Simulation summary

B3N2As (No. 119) (-0.8% biaxial strain parallel to (001)) was studied in PBEsol, where its length of lattice vector a equals 2.808 Å, its c lattice constant equals 12.18 Å, its ρ equals 4.683 g/cm³, its mean NN distance equals 1.690 Å, its shortest bond length from As to its first coordination sphere equals 1.947 Å and its maximum first-shell bond length around arsenic equals 1.947 Å.

Within PBEsol, antiperovskite Ca3GeN is found to have a length of lattice vector a of 4.755 Å, a ρ of 3.194 g/cm³ and a mean NN distance of 2.575 Å. Experiment gives it a = 4.757 Å (cubic antiperovskite).

MgGeN2 (I-42d) was studied in PBEsol, where its length of lattice vector a equals 4.695 Å, its c lattice constant equals 8.533 Å, its ρ equals 4.412 g/cm³ and its mean NN distance equals 1.925 Å. Experiment gives MgGeN2 (Pna21) a density of 4.41 g/cm³ (X-ray density, X-ray powder diffraction).

NaAlGe (P4/nmm) was studied in r2SCAN, where its length of lattice vector a equals 4.147 Å, its c lattice constant equals 7.353 Å, its ρ equals 3.220 g/cm³ and its mean NN distance equals 2.776 Å. As measured, NaAlGe (P4/nmm) has a = 4.164, c = 7.427 Å (diffraction).

Within PBEsol, CaCN2 (R-3m) (+4.5% uniaxial strain along [0001]) is found to have a length of lattice vector a of 3.593 Å, a c lattice constant of 15.44 Å, a ρ of 2.311 g/cm³, a mean NN distance of 1.546 Å, a shortest bond length from Ca to its first coordination sphere of 2.467 Å and a maximum first-shell bond length around calcium of 2.467 Å. In the lab, unstrained CaCN2 (R-3m) shows a = 3.701, c = 14.714 Å (diffraction). In the lab, unstrained CaCN2 (trigonal, R-3m) shows a density of 2.29 g/cm³ (293 K).

Within r2SCAN, ordered Sc0.5In0.25Al0.25N (No. 65) is found to have a length of lattice vector a of 6.297 Å, a unit cell dimension b of 8.931 Å, a c lattice constant of 3.129 Å, a ρ of 5.430 g/cm³ and a mean NN distance of 2.174 Å.

tetragonal ZrO2 (+1% biaxial strain parallel to (001)) was studied in PBEsol, where its length of lattice vector a equals 3.623 Å, its c lattice constant equals 5.155 Å, its ρ equals 6.048 g/cm³, its mean NN distance equals 2.086 Å, its shortest bond length from O to its first coordination sphere equals 2.086 Å and its maximum first-shell bond length around oxygen equals 2.086 Å. Experiment gives unstrained ZrO2 (tetragonal, P42/nmc) a = 5.11 Å (face-centred fluorite-type cell) and a density of 6.1 g/cm³ (high-temperature form).

ε-HfH2 was studied in PBEsol, where its length of lattice vector a equals 3.466 Å, its c lattice constant equals 4.228 Å, its ρ equals 11.80 g/cm³, its mean NN distance equals 2.030 Å and its mean bond length at the Hf site for 8-fold coordination equals 2.030 Å. As measured, HfH2 (I4/mmm) has a = 3.461, c = 4.395 Å (diffraction) and a density of 11.4 g/cm³.